First-principles data

zircon VGdO4 / DFT-r2SCAN / largest atomic spin magnetic moment 6.751 Bohr magnetons
CsMnBr3 (space group P63/mmc) / LDA+U (remark: not the ground state) / largest atomic spin magnetic moment 4.599 Bohr magnetons [experiment: ordered moment 3.3 μB (for Mn, neutron diffraction)]
AuFeY2 (space group P4/mmm) / MVS (remark: doubtful) / largest atomic spin magnetic moment 2.681 Bohr magnetons
α-MnSe / DFT-r2SCAN (remark: not the ground state) / largest atomic spin magnetic moment 4.645 Bohr magnetons
LaCmBr3Cl3 (space group P-6), 1 + 1 superlattice / PBEsol+SOC / largest atomic spin magnetic moment 6.487 Bohr magnetons / maximum on-site orbital magnetic moment (absolute value) 0.097 Bohr magnetons
BiSmO2Br2 (space group P4mm), 1 + 1 superlattice / HSEsol / largest atomic spin magnetic moment 4.921 Bohr magnetons
SmOBr (space group P4/nmm) / r2SCAN+D3(BJ) / largest atomic spin magnetic moment 4.878 Bohr magnetons
VErS4 (space group I41/amd) / DFT-PBEsol / largest atomic spin magnetic moment 2.680 Bohr magnetons